Simulation summary

Q: What does PBEsol give for rock-salt InP in Fm-3m (-2.25% uniaxial strain along [111])?
A: The volume is 20.2 Å3/atom.
In experiments on unstrained InP (F-43m), the volume is 25.03 Å³/atom (diffraction).